{"formula": "SrCaAu2Ga2", "sg": "P-3m1", "xc": "PBEsol", "bulk modulus B [GPa]": 61}
{"formula": "half-Heusler ScRhTe", "xc": "RPA@r2SCAN", "formation energy per atom [eV per atom]": -1.1}
{"formula": "3C-aluminum nitride", "case": "uniaxial strain ε = +3% along [001]", "xc": "MS-B86bl", "volume per atom [Å³/atom]": 11, "measured": "unstrained AlN (P63mc): volume = 10.43 Å³/atom (diffraction)"}
{"formula": "Mn₄Fe₂AlPb", "sg": "I4/mmm", "xc": "PBEsol", "theoretical energy band gap [eV]": 0.0}